Computed values

rhombohedral Al2LuLaO6 (space group R32), biaxially strained by +1.2% in the (0001) plane / DFT (PBE) / volume 10.9 Å³/atom
tetragonal cesium sodium lanthanum chloride (space group P4/mmm), P = 4 GPa / DFT (r2SCAN) / volume 29.3 Å³/atom
tetragonal lead titanium oxide (space group P4mm), uniaxial strain ε = +3% along [100] / WC / calculated band gap 1.88 eV
tetragonal HgCdBr2I2 (space group P-4m2), uniaxial strain ε = -0.5% along [110] / PBE+D3(BJ) / energy relative to the unstrained cell 0.026 meV/atom / uniaxial stress, positive in tension -0.033 GPa
cubic elemental iron (space group Fm-3m) / DFT (PBEsol) (remark: doubtful) / density 9.266 g/cm³ / mean distance to the nearest neighbour 2.419 Å / lattice constant a 3.421 Å / mean distance from the Fe site to its 12 nearest neighbours 2.419 Å; vs experiment: a = 3.59 Å (fcc, metastable fcc phase); Fe (α, Im-3m): density 7.87 g/cm³
trigonal ZnCd2S2Se (space group P3m1), biaxially strained by +1.5% in the (0001) plane / DFT (PBEsol) / calculated band gap 0.67 eV
rock-salt CaSe (space group Fm-3m) / PBE+D3 / volume 26.1 Å³/atom
hexagonal Pb2Ca (space group P6_3/mmc), biaxially strained by -1% in the (0001) plane / PET-OMat-S (machine-learned potential) / volume 32.4 Å³/atom
rhombohedral Zn3CdS3Se (space group R3m), biaxially strained by +1% in the (0001) plane / Stillinger-Weber (force field) / volume 22.1 Å³/atom
CsRbBr2 (space group P4/mmm) / AM05 (remark: doubtful) / hole mass (harmonic mean over directions) 1.532 m_e
2H-carborundum / GW (G₀W₀@PBE) / calculated smallest direct gap 4.923 eV; vs experiment: SiC (cubic, F-43m): smallest direct gap 6.0 eV (300 K)
hexagonal RbNiF3 (space group P63/mmc) / PBE+U / volume 14.7 Å³/atom; vs experiment: volume 14.09 Å³/atom (diffraction)
LiMgPdSn-type GaCoFeCr / DFT (PBEsol) / energy of formation 0.10 eV/atom
cubic ordered CdTe0.75Se0.25 (space group P-43m), biaxially strained by -1.5% in the (111) plane / PBE+D3(BJ) / calculated smallest direct gap 0.574 eV
cubic Ta2Hf (space group Fd-3m) / DFT (PBEsol) / density of states within about 0.2 eV of the Fermi level 2.100 states/eV per atom
orthorhombic Pb3TeO6 (space group Cmcm), using the Pb3SeO6 cell parameters / rev-vdW-DF2 / mean electron mass 0.54 m_e